DFT results

Within r2SCAN+rVV10, Rb$_{2}$ZrAs$_{2}$ (Ibam) is found to have a calculated band-gap energy of 0.92 eV.
Within hybrid DFT (HSE06), LiGe$_{2}$As$_{3}$ (Cc) is found to have a calculated band-gap energy of 0.73 eV.
Ca$_{2}$As (R-3m) was studied in DFT (r2SCAN), where its calculated band-gap energy equals 0.00 eV.
Within hybrid DFT (HSE06), NaInO$_{2}$ (R-3m) is found to have a calculated band-gap energy of 3.60 eV. Experimentally, it has a band gap of 3.9 eV (rhombohedral delafossite, powder, diffuse reflectance spectroscopy).
Ba$_{2}$Pb(BO$_{3}$)$_{2}$ (C2/m) was studied in hybrid DFT (HSE06), where its calculated band-gap energy equals 3.75 eV.
Within DFT (r2SCAN), Yb$_{3}$Rh$_{3}$Ga$_{8}$ (Immm) is found to have a calculated band-gap energy of 0.00 eV.
Within hybrid DFT (HSE06), Cs$_{2}$PdAs$_{2}$ (Cmcm) is found to have a calculated band-gap energy of 1.41 eV.
Au$_{3}$Zn$_{2}$Sn (P-3m1) was studied in DFT (r2SCAN), where its calculated band-gap energy equals 0.00 eV.
ReIrSi$_{2}$ (P2$_{1}$) was studied in DFT (r2SCAN), where its calculated band-gap energy equals 0.00 eV.
Within hybrid DFT (HSE06), MgGeN$_{2}$ (I-42d) is found to have a calculated band-gap energy of 3.96 eV. Experiment gives MgGeN2 (Pna21) a band gap of 4.28 eV (film, optical transmittance).
AgZn$_{2}$InSe$_{4}$ (I-42m) was studied in DD-RSH-CAM with spin-orbit coupling, where its calculated band-gap energy equals 1.86 eV.
Within DD-r2SCANH with spin-orbit coupling, CaMgAsH (P3m1) is found to have a calculated band-gap energy of 2.48 eV.
Within hybrid DFT (HSE06), Rb$_{2}$Sn$_{2}$O$_{3}$ (R-3m) is found to have a calculated band-gap energy of 1.74 eV.
Within DFT (r2SCAN), Na$_{3}$Al$_{2}$As$_{3}$ (Pmmn) is found to have a calculated band-gap energy of 0.76 eV.
Within DFT (r2SCAN), HfHg (P4/mmm) is found to have a calculated band-gap energy of 0.00 eV.
ZnGa$_{2}$AsP$_{2}$H$_{3}$Se (Cmc2$_{1}$) was studied in hybrid DFT (HSE06), where its calculated band-gap energy equals 2.44 eV.